Task: estimate the r2SCAN result for tetragonal InY₈S₄ (space group I4/m).
Answer: density 4.78 g/cm³, energy above competing phases 78 meV/atom, cohesive energy 5.08 eV/atom and states at Fermi level 0.47 per eV per atom

Q: What does r2SCAN give for rhombohedral Sc₈C₄N (space group R-3m)?
A: The net magnetic moment is 0.1 μB per atom.

Task: estimate the r2SCAN result for tetragonal Fe₂ThGe₂ (space group I4/mmm).
Answer: share of sunlight that a flat surface absorbs 48 %, transmittance of daylight through a film 200 nm thick 0.00 %, plasmonic quality −ε1/ε2 at 555 nm 0.00 and reflectance at 555 nm 48 %

Task: estimate the r2SCAN result for Ti4NbN4 (space group I4/m).
Answer: shear modulus 155 GPa and Young's modulus 389 GPa

Task: estimate the anisotropic Eliashberg theory in r2SCAN result for Pt2Ge (space group I4/mmm).
Answer: superconducting temperature by anisotropic Eliashberg theory in r2SCAN 0.1 K

Q: What does r2SCAN give for the (11-21) surface of Mo2C (space group P-31m)?
A: The surface energy is 2.5 J/m².

Task: estimate the r2SCAN result for tetragonal IrBa₂O₄ (space group I4/mmm).
Answer: calculated band gap 0.0 eV
Measurements on IrBa2O4 (I4/mmm) find a band gap of 0.11 eV (film, 295 K, optical absorption edge).

Task: estimate the r2SCAN result for cubic RuMoV₂ (space group Fm-3m).
Answer: density 9.02 g/cm³, energy above competing phases -25 meV/atom, cohesive energy 5.63 eV/atom and states at Fermi level 0.34 per eV per atom

Task: estimate the r2SCAN result for the orthorhombic BiSr₂O₄ (101) surface (space group Pbam).
Answer: surface energy 0.7 J/m²

Q: What does HSE06 give for monoclinic Ti₅La₄Si₄O₂₂ (space group C2/m)?
A: The volume is 12 Å³ per atom.

Q: What does r2SCAN+U, with HSE06's ε∞ give for Li4FeSi2O7 (space group Cc)?
A: The static dielectric constant is 7.

Q: What does Boltzmann equation in r2SCAN+U give for monoclinic Pt₃Cd₂O₈ (space group C2/m)?
A: The share of the lattice thermal conductivity that is tunnelling between modes at 300 K by the Boltzmann equation in r2SCAN+U is 1.21 %, the ratio of the best direction's lattice thermal conductivity to the worst's at 300 K by the Boltzmann equation in r2SCAN+U is 2.23, the lattice thermal conductivity in its worst direction at 300 K by the Boltzmann equation in r2SCAN+U is 7.87 W/(m K), the mean width of the phonons, as a share of their frequency, in r2SCAN+U at 300 K is 0.9 % and the mean lattice thermal conductivity in r2SCAN+U at 300 K is 14.19 W/(m K).

Q: What does Boltzmann equation in PET-MAD, on a structure that the potential relaxed and DFT didn't give for tetragonal In₂HgGeAs₄ (space group I-42m) (temperature: 300, grain: 20) (remark: without scattering by electrons; metallic, and in good metals electrons carry most of the heat; the lattice part leaves out scattering by electrons, so may be too high)?
A: The mean lattice thermal conductivity at 300 K by the Boltzmann equation in a learned potential is 5.55 W/(m K), the lattice thermal conductivity in its best direction at 300 K by the Boltzmann equation in a learned potential is 5.69 W/(m K), the lattice thermal conductivity in its worst direction at 300 K by the Boltzmann equation in a learned potential is 5.28 W/(m K), the ratio of the best direction's lattice thermal conductivity to the worst's at 300 K by the Boltzmann equation in a learned potential is 1.08, the mean lattice thermal conductivity with one isotope of each element at 300 K by the Boltzmann equation in a learned potential is 5.57 W/(m K) and the lattice thermal conductivity along a at 300 K by the Boltzmann equation in a learned potential is 5.69 W/(m K).

Q: What does r2SCAN give for cubic ordered Mg₀.₂₅Cd₀.₇₅Se (space group P-43m) (carriers: holes, per-atom: 0.1)?
A: The superconducting temperature with 0.1 holes per atom in r2SCAN is 0.0 K, the superconducting temperature by anisotropic theory with 0.1 holes per atom in r2SCAN is 0.0 K, the electron-phonon coupling λ with 0.1 holes per atom in r2SCAN is 0.27 and the logarithmic mean energy of the phonons that couple with 0.1 holes per atom in r2SCAN is 6.7 meV.

Task: estimate the Boltzmann equation in the hybrid HSE06 result for LaSF (space group P4/nmm).
Answer: share of the lattice thermal conductivity that is tunnelling between modes at 300 K by the Boltzmann equation in HSE06 4.25 %, ratio of the best direction's lattice thermal conductivity to the worst's at 300 K by the Boltzmann equation in HSE06 1.06, lattice thermal conductivity in its worst direction at 300 K by the Boltzmann equation in HSE06 3.94 W/(m K), mean width of the phonons, as a share of their frequency, at 300 K by the Boltzmann equation in HSE06 2.43 %, mean lattice thermal conductivity at 300 K by the Boltzmann equation in HSE06 4.10 W/(m K) and mean lattice thermal conductivity in HSE06 at 300 K in grains of 20 nm 2.22 W/(m K)

Task: estimate the r2SCAN result for orthorhombic ScMgGdO₄ (space group Pnma).
Answer: bulk modulus 163 GPa

Q: What does HSE06 give for cubic Lu₂CaO₄ (space group Fd-3m)?
A: The calculated band gap is 5.4 eV.

Q: What does r2SCAN give for tetragonal Ga₆RhCa (space group P4/mmm)?
A: The resistivity at 300 K of a square wire 8 nm wide in r2SCAN, with any correction for spin-orbit coupling is 31.0 μΩ cm, the Drude lifetime of the electrons at 300 K in r2SCAN, with any correction for spin-orbit coupling is 7.1 fs, the phonon-limited resistivity at 77 K by Ziman's formula in r2SCAN, with any correction for spin-orbit coupling is 4.20 μΩ cm, the plasma energy in r2SCAN, with any correction for spin-orbit coupling is 5.66 eV, the rise of the phonon-limited resistivity with temperature at 300 K in r2SCAN, with any correction for spin-orbit coupling is 0.350 % per K and the ratio of the highest to the lowest resistivity by direction is 1.64.

Task: estimate the r2SCANh result for tetragonal BST 50/50 (space group P4/mmm) (remark: without LO-TO splitting).
Answer: highest zone-center phonon frequency 734 cm⁻¹

Task: estimate the r2SCAN result for MnPd5S (space group P4/mmm).
Answer: formation energy -0.4 eV per atom

Task: estimate the r2SCAN result for rhombohedral ScLuO₂ (space group R-3m).
Answer: bulk modulus 131 GPa

Task: estimate the r2SCAN+U result for ZnCoFe4O8 (space group R3m).
Answer: calculated band gap 1.5 eV
Experiment gives ZnCoFe4O8 (alloy, Fd-3m) a band gap of 1.31 eV (diffuse reflectance).

Task: estimate the r2SCAN result for VAl (space group Cmmm).
Answer: formation energy -0.3 eV per atom

Q: What does r2SCAN give for Ni3PdSi4 (space group P21/m)?
A: The root-mean-square Fermi velocity is 6.74 10⁵ m/s, the plasma frequency along a is 5.43 eV, the plasma frequency along b is 5.13 eV and the plasma frequency along c is 4.37 eV.

Q: What does r2SCAN give for monoclinic Ir₂Bi₅O₁₂ (space group C2/m)?
A: The formation energy is -1.1 eV per atom.

Task: estimate the r2SCANh, of the electrons alone, at long wavelengths result for orthorhombic Ta₅NaK₄O₁₅ (space group Pmm2).
Answer: birefringence 0.011 and refractive index 2.128

Task: estimate the r2SCAN result for monoclinic Nb₂SnZnO₈ (space group C2/c).
Answer: bulk modulus 183 GPa

Q: What does strained cells' levels (r2SCAN, without spin-orbit coupling) give for trigonal CdBi₄Se₇ (space group P-3m1)?
A: The electrons' deformation potential is 4.1 eV.

Q: What does r2SCAN give for Fe8Co (space group I4/mmm)?
A: The largest atomic moment is 2.87 μB, the magnetisation is 2.56 T, the size of the spin polarisation at Fermi level is 66 % and the lead of parallel spins over the best other order is 215 meV per magnetic atom.

Task: estimate the Boltzmann equation in r2SCAN result for orthorhombic Rb₂SiAs₂ (space group Ibam).
Answer: share of the lattice thermal conductivity that is tunnelling between modes at 300 K by the Boltzmann equation in r2SCAN 8.02 %, ratio of the best direction's lattice thermal conductivity to the worst's at 300 K by the Boltzmann equation in r2SCAN 3.69, lattice thermal conductivity in its worst direction at 300 K by the Boltzmann equation in r2SCAN 0.66 W/(m K), mean width of the phonons, as a share of their frequency, at 300 K by the Boltzmann equation in r2SCAN 2.74 % and mean lattice thermal conductivity at 300 K by the Boltzmann equation in r2SCAN 1.30 W/(m K)

Task: estimate the r2SCAN result for trigonal TaScC (space group P-3m1).
Answer: density 8.56 g/cm³, energy above competing phases 4 meV/atom, cohesive energy 7.14 eV/atom and states at Fermi level 0.36 per eV per atom

Q: What does r2SCAN with independent particles and HSE06's gap, where absorption reaches 1 per μm give for CuAlTe2 (space group I-42d) (gap: HSE06, wavelength: 1550, thickness: 500)?
A: The photon energy at which absorption reaches 1 per μm is 2.46 eV.